Simulation summary

crystal	symmetry	system	expt.	theory	remark	result
Si5C3	Pm	-	-	GFN1-xTB (tight binding)	-	density of states within about 0.4 eV of the Fermi level 0.121 states/eV per atom
TiMoS3Se	P3m1	Se_S× center (site 1 of 6), calculated in a cell of 36 atoms	-	GFN1-xTB (tight binding)	doubtful: it relaxed to a cell whose proportions differ from the given one's by over 8%	density of states within about 0.4 eV of the Fermi level 0.438 states/eV per atom
ZrNb2	Fd-3m	-	-	optB88-vdW	-	density of states within about 0.4 eV of the Fermi level 1.505 states/eV per atom
NbTi3O8	Pmm2	V_O× center (site 6 of 6), calculated in a cell of 24 atoms	-	DFT-LDA	-	density of states within about 0.4 eV of the Fermi level 0.487 states/eV per atom
ordered HfS1.5Te0.5	P3m1	O_i× center, calculated in a cell of 24 atoms	-	GGA-PBE	doubtful: the average over energy may be far from the value at the Fermi level itself, and can even change the other way	density of states within about 0.4 eV of the Fermi level 0.171 states/eV per atom
Ti6IrAu	Pm-3	Li_Au center, sublattice concentration 1/4	-	GGA-PBEsol	-	density of states within about 0.4 eV of the Fermi level 1.244 states/eV per atom
TiNb3Li4	Im-3m	-	-	GGA-PBE	-	density of states within about 0.4 eV of the Fermi level 0.647 states/eV per atom
GeSi7	R3	P substituting for Si (site 1 of 3), under -1.5% of biaxial strain in the (0001) plane ({111} on the underlying cubic axes), 1 in 28	-	GGA-PBEsol	-	density of states within about 0.4 eV of the Fermi level 0.195 states/eV per atom
LuTe2	P4/nmm	V_Lu× center, calculated in a cell of 24 atoms	-	GGA-PBE	doubtful	density of states within about 0.4 eV of the Fermi level 0.372 states/eV per atom
InMnO3	P63/mmc	-	InMnO3 (hexagonal manganite, P63cm): ordered moment 3.25 μB (for Mn, 1.5 K, neutron powder diffraction)	vdW-DF	not the ground state	density of states within about 0.4 eV of the Fermi level 0.164 states/eV per atom; spin polarisation near the Fermi level 5.18 %; largest spin moment on one atom 3.451 μB
fluorite-type LuH2	Fm-3m	-	-	PBE+D3(BJ)	-	density of states within about 0.4 eV of the Fermi level 0.194 states/eV per atom
MgNi2AgGe2	Pmn21	-	-	GGA-PBE	-	density of states within about 0.4 eV of the Fermi level 0.407 states/eV per atom
Ta2W3Ge5Si5	Cm	V_Si× center (next to 3 Ge, 2 Si, 1 Ta and 4 W), calculated in a cell of 45 atoms	-	GGA-PBE	-	density of states within about 0.4 eV of the Fermi level 0.273 states/eV per atom
NbTiS4	P-6m2	V_S× center (next to 3 Ti), calculated in a cell of 24 atoms	-	PBE+D3(BJ)	-	density of states within about 0.4 eV of the Fermi level 0.533 states/eV per atom
Hf2Sn2S3TeSe4	Pm	-	-	PBE+D3(BJ)	-	density of states within about 0.4 eV of the Fermi level 0.211 states/eV per atom; energy of mixing from Hf2Sn2S3Se5 and Hf2Sn2S3Te5 in the Pm structure -5.767 meV/atom
Au4In7Sb	Amm2	neutral In vacancy (site 2 of 5), 24-atom cell	-	LAK	-	density of states within about 0.4 eV of the Fermi level 0.325 states/eV per atom